crystal & symmetry & system & method & remark & result & experimental value \\
\hline
ZnCaBa & P4/nmm & - & vdW-DF-cx & - & electronic DOS in a window of about ±0.2 eV centered on the Fermi energy 0.946 states/eV per atom & - \\
Al$_3$Ca$_2$ & Immm & - & MACE-MPA-0 (machine-learned potential) & - & bulk modulus K 46 GPa & - \\
Sc3Zn2In & P4/mmm & - & SevenNet-0 (machine-learned potential) & - & bulk modulus K 70 GPa & - \\
IrBiSe & P213 & - & SCAN & - & calculated direct band gap 1.245 eV & - \\
Ni$_2$CuAgO$_4$ & P-6m2 & - & r²SCAN & - & magnetic moment 0.2 μB per atom & - \\
V$_2$RbCsN$_4$ & F-43m & -1% uniaxial strain along [110] & HSE & - & softest optical mode frequency at q = 0 (negative if unstable) 73.88 1/cm & - \\
Be$_3$Sn$_3$Se$_4$Te$_2$ & P3m1 & - & GGA-PBEsol & - & average volume per atom 27 Å3/atom & - \\
Sn$_5$SSe$_2$Te$_2$ & R3m & - & PET-OMAD-S (machine-learned potential) & - & softest optical mode frequency at q = 0 (negative if unstable) 19.75 1/cm & - \\
NbTiCN & P-3m1 & - & PET-MAD-S 1.6 (machine-learned potential) & - & elastic tensor component C$_{44}$ 118.8 GPa; Hill-averaged Poisson ratio 0.242; longitudinal acoustic velocity (polycrystalline average) 8.520 km s⁻¹; aggregate shear-wave velocity V$_S$ 4.969 km s⁻¹; Θ$_D$ (elastic) 743.1 K & NbTiCN (alloy, Fm-3m): Poisson's ratio = 0.22 (sound velocity) \\
PdNbTi$_2$ & Fm-3m & - & WC+SOC & - & electronic DOS in a window of about ±0.2 eV centered on the Fermi energy 1.084 states/eV per atom; ⟨v$_F$⟩ 2.637 10⁵ m/s & - \\
NiPt$_4$Co & P4/mmm & +1.5% uniaxial strain along [100] & HISS & - & average volume per atom 14 Å3/atom & - \\
Cs$_2$TeO$_4$ (caesium tellurate) & I-42m & - & SCAN+rVV10 & doubtful & hole conductivity effective mass (directional harmonic mean) 7.625 m₀ & - \\